Simulation summary

compound	space group	system	method	remark	result	measured
Pb2TiSnO6	Pmm2	-	DFT (PBEsol)	doubtful: it includes the strain energy of another functional's geometry	formation enthalpy -1.89 eV per atom	-
LaZn2Pt3	Cmmm	+1.6% [010] uniaxial strain	DFT (PBEsol)	-	distance from platinum to the furthest atom in its first coordination sphere 3.415 Å; mean strain normal to the load axis -0.589 %	-
TaNb3C4	C2/m	-	DFT (r2SCAN)	-	average volume per atom 11.2 Å^3/atom	-
Ag2TaNbO6	R3	-	RPBE	-	lowest optical phonon frequency at Γ (imaginary shown as negative) 55.65 1/cm	-
wurtzite CdS	P63mc	P = 3 GPa	DFT (PBE)	without LO-TO splitting	highest optical phonon frequency at Γ 302 1/cm	CdS (F-43m): highest zone-centre phonon = 246 cm⁻¹ (film, 4.1 nm, 100 K, in situ resonant Raman)
SiGe	P3m1	-0.5% uniaxial strain along [1-100]	DFT (PBE)	without LO-TO splitting	highest optical phonon frequency at Γ 463 1/cm	Si0.5Ge0.5 (diamond-type random alloy, Fd-3m): highest zone-centre phonon = 490 cm⁻¹ (film, 300 K, Raman scattering)
BaCaZr2O6	P4/mmm	at 6 GPa	DFT (PBE)	-	volumetric strain -3.593 %	-
WTaO4	P-421m	-	DFT (r2SCAN)	-	formation enthalpy -2.43 eV per atom	-
Ga2AlSb3	I-4m2	+2.25% shear, axes [110] and [001]	DFT (PBE)	-	total energy per atom referenced to zero strain 1.706 meV atom⁻¹; shear stress τ 0.807 GPa	-
La3TiO6	P-62m	-	SevenNet-l3i5 (machine-learned potential)	-	Hill shear modulus 16.87 GPa; isotropic Young's modulus in the Voigt–Reuss–Hill (VRH) scheme 47.48 GPa; single-crystal elastic constant C11 107.9 GPa; single-crystal elastic constant C12 71.18 GPa; single-crystal elastic constant C13 62.67 GPa; single-crystal elastic constant C33 165.2 GPa	-
PbAs2O6	P-31m	-	DFT (PBE)	-	density 6.309 g/cm³; average nearest-neighbour interatomic distance 1.952 Å; cell length a 4.976 Å; cell length c 5.561 Å; mean Pb-site bond distance (CN = 6) 2.577 Å	density = 6.42 g/cm³ (288 K, specific gravity 15/15 C, crystalline salt), a = 4.87, c = 5.49 Å (PbSb2O6 type)
Sr4RuIrO8	C2/m	-1% biaxial strain parallel to (010)	SevenNet-0 (machine-learned potential)	-	total energy per atom referenced to zero strain 1.626 meV atom⁻¹; mean biaxial stress (tension positive) -1.859 GPa	-